DFT results

According to HSE, a free-standing 2D crystal of AsI$_3$ has a calculated smallest valence-to-conduction band gap at the same k-point of 2.944 eV. According to RPBE, SiSe$_2$ (No. 72) (on the lattice of SiS2) has a m$_e$* of 0.47 mₑ. At the GGA-PBE level, GeSb$_2$Te$_4$ (No. 166) (+1.5% biaxial strain in the (10-10) plane) shows an atomic volume of 31 Å³/atom. According to PBE+D3(BJ), ordered Ge$_{0.25}$Sn$_{0.75}$S$_{1.25}$Se$_{0.75}$ (No. 6) (-0.8% biaxial strain in the (001) plane) (remark: doubtful) has a hole eff. mass (directional harmonic avg.) of 0.609 mₑ. At the GGA-PBE level, wurtzite InP shows an elastic constant C$_{33}$ of 121.1 GPa, an elastic constant C$_{44}$ of 26.19 GPa, an isotropic Poisson ratio (VRH) of 0.278, a Vickers hardness (empirical model) of 4.734 GPa, a longitudinal sound speed in the polycrystalline material of 4.711 km/s and a transverse acoustic velocity v$_T$ in polycrystalline form of 2.612 km/s. Experiment gives InP (F-43m) a Poisson's ratio of 0.36, a longitudinal speed of sound of 5.13 km/s and a transverse speed of sound of 3.1 km/s. Experiment gives InP (cubic, F-43m) a Knoop hardness of 4.22 GPa. At the r2SCAN+D3(BJ) level, PBr$_3$ (No. 173) (+0.5% biaxial strain in the (0001) plane) shows an atomic volume of 33 Å³/atom. At the AM05 level, Pb2SnTiS6 (Amm2) (at 1 GPa) shows an atomic volume of 27 Å³/atom. According to GGA-PBEsol, HfZrSi2O8 (I-4m2) (+2% biaxial strain in the (110) plane) has a unit-cell parameter a of 6.579 angstrom, a unit-cell parameter c of 6.093 angstrom, a density of 5.720 g cm⁻³, an average distance from each atom to its closest neighbor of 1.721 angstrom, a shortest O–X distance (X in the first shell) of 1.641 angstrom and a longest O bond length in the first coordination shell of 1.643 angstrom. At the MACE-MPA-0 (machine-learned potential) level, Zn$_3$STe$_2$ (No. 21) (-1.2% biaxial strain in the (001) plane) shows a ΔE vs. the undeformed cell of 1.410 meV/atom and an average of the two in-plane principal stresses (tension taken as positive) of -0.716 GPa. At the WC level, BaMn$_2$P$_2$ (No. 164) shows an average DOS within approximately ±0.2 eV of the Fermi level of 0.722 states/eV per atom, a spin polarization around the Fermi energy of 7.00 % and a largest on-site spin moment of 1.774 μB. When BaMn2P2 (ThCr2Si2-type tetragonal, I4/mmm) is measured, the ordered moment is 4.2 μB (powder, for Mn, neutron diffraction). At the GFN1-xTB (tight binding) level, B$_2$NAs (No. 115) (remark: without LO-TO splitting) shows a maximum zone-center phonon frequency (no LO-TO splitting) of 851 cm⁻¹. At the GGA-PBE level, Cs2LiMoF6 (Fm-3m) shows a largest on-site spin moment of 1.683 μB.